monoclinic lithium scandium osmium oxide (LiSc2OsO6) [P21/c] was studied in DFT (r2SCAN), where its lattice parameter along the a axis equals 5.050 angstrom, its b equals 5.336 angstrom, its c-axis lattice parameter equals 9.122 angstrom, its volumetric mass density equals 6.025 g cm⁻³, its avg. NN distance r_NN equals 1.988 angstrom and its β (conventional cell) equals 120.8 deg.

α-MoO3 was studied in hybrid DFT (HSE06), where its calculated minimum vertical band gap equals 3.979 eV. In experiments on MoO3 (orthorhombic alpha-MoO3, Pnma), the smallest direct gap is 3.2 eV (nanostructure, diffuse reflectance spectroscopy).

Within DFT (PBEsol), tetragonal Sc4AsSe3 [I4/mmm] is found to have a bulk modulus B of 91 GPa.

Within SevenNet-0 (machine-learned potential), cubic Sc-Mn-Ir compound ScMnIr4 [F-43m] (remark: not the ground state) is found to have a minimum optical phonon frequency ω_min at the Γ point (imaginary modes negative) of 33.70 cm^-1.

1T-NbSe2 [P-3m1] was studied in r²SCAN+D3(BJ), where its DOS near E_F (about ±0.2 eV) equals 0.590 states/eV per atom and its mean carrier speed at the Fermi energy equals 4.622 10⁵ m/s.

Within WC, RhCo3 [P-6m2] is found to have a DOS near E_F (about ±0.2 eV) of 1.119 states/eV per atom, a mean carrier speed at the Fermi energy of 2.911 10⁵ m/s, a spin polarisation of the electronic states near the Fermi level of -23.50 % and a highest spin moment of any atom of 1.773 μ_B.

α-B2O3 [P3121] (started as P31) was studied in MACE-MPA-0 (machine-learned potential), where its volume per atom equals 10.2 Å3/atom. In the lab, it shows a volume of 9.05 Å³/atom (diffraction).

monoclinic PdPt2PTe [P21/m] was studied in DFT (r2SCAN), where its DOS near E_F (about ±0.2 eV) equals 0.409 states/eV per atom.

Within PET-OMat-S (machine-learned potential), Ti3Ru [Fm-3m] is found to have a minimum optical phonon frequency ω_min at the Γ point (imaginary modes negative) of 152.9 cm^-1.

Within DFT-LDA, a sheet of Bi2O2ClBr (remark: without LO-TO splitting) is found to have a highest optical phonon frequency at Γ of 546 cm^-1.

Within MS-B86bl, tetragonal Ta-Co-Al compound Ta2Co2Al [P4/mbm] (-1.5% (001) biaxial strain) is found to have a volume per atom of 14.0 Å3/atom.

Within hybrid DFT (HSE06), hexagonal Co-Pd-Ni compound Co4PdNi [P-6m2] is found to have a calculated band gap of 0.00 eV.